[r²SCAN+SOC] orthorhombic B3CsGeO7 [Pna21]: r2SCAN band gap with spin-orbit coupling = 5.52 eV; vs experiment: band gap = 5.76 eV
[r²SCAN+SOC] triclinic C20H24N6NiO4 [P-1]: r2SCAN band gap with spin-orbit coupling = 1.70 eV
[r²SCAN+SOC] monoclinic FH5Li6 [C2/m]: r2SCAN band gap with spin-orbit coupling = 4.55 eV
[r²SCAN+SOC] orthorhombic CH7F5N4Zr [Pnma]: r2SCAN band gap with spin-orbit coupling = 4.96 eV
[r²SCAN+SOC] tetragonal AtPZn2 [I-42d]: r2SCAN band gap with spin-orbit coupling = 1.37 eV
[r²SCAN+SOC] orthorhombic PdSSe [P212121]: r2SCAN band gap with spin-orbit coupling = 0.13 eV; vs experiment: PdSSe (alloy, Pbca): band gap = 0.65 eV
[r²SCAN+SOC] cubic Br6Cs2PbZn [Fm-3m]: r2SCAN band gap with spin-orbit coupling = 1.97 eV
[r²SCAN+SOC] rhombohedral Cs3F8HgK3 [R-3m]: r2SCAN band gap with spin-orbit coupling = 3.78 eV
[r²SCAN+SOC] triclinic C14H10S5 [P-1]: r2SCAN band gap with spin-orbit coupling = 2.27 eV
[r²SCAN+SOC] Li2CaCeCl8 [P-1]: r2SCAN band gap with spin-orbit coupling = 1.32 eV
[r²SCAN+SOC] monoclinic C5H12ClNO [P21/c]: r2SCAN band gap with spin-orbit coupling = 4.80 eV
[r²SCAN+SOC] monoclinic LaPS4 [P21/m]: r2SCAN band gap with spin-orbit coupling = 2.47 eV